Computed values

Task: estimate the r²SCAN result for Sb_Rh in calcium cobalt rhodium oxide (Ca3CoRhO6) (space group R-3c) (substitution level 1/4).
Answer: total spin moment ms of the cell 14 μB and largest local spin magnetic moment μ_spin 2.807 μB

Q: What does r²SCAN give for the (0001) surface of intermetallic In2Sn7 (space group P-31m) (8.6 Å thin film)?
A: The workfunction is 3.75 eV.

Task: estimate the HSE06 result for tantalum oxide (TaO2) (space group I4_1/a).
Answer: calculated largest energy gap near the Fermi level 2.231 eV and calculated HOMO-LUMO gap 1.152 eV
As measured, TaO2 (P42/mnm) has a band gap of 0.3 eV (film, spectroscopic ellipsometry).

Q: What does r²SCAN+D3(BJ)-ATM give for C_N (site 1 of 4) in ordered Sc0.875Al0.125N (space group Pmmm) (substitution level 1/16)?
A: The calculated largest energy gap near the Fermi level is 0.209 eV and the calculated HOMO-LUMO gap is 0.000 eV.